compound	symmetry	experimental value	functional	DOS within ~0.2 eV of E_F [states/eV per atom]	average Fermi velocity [10⁵ m/s]	spin polarization near the Fermi level [%]	maximum site-projected spin moment [μB]
hcp Ni	P6_3/mmc, no. 194	Ni (Fm-3m): ordered moment = 0.6 μB (for Ni, reduced to saturation at 0 K)	GGA-PBEsol	1.973	2.158	-82.91	0.612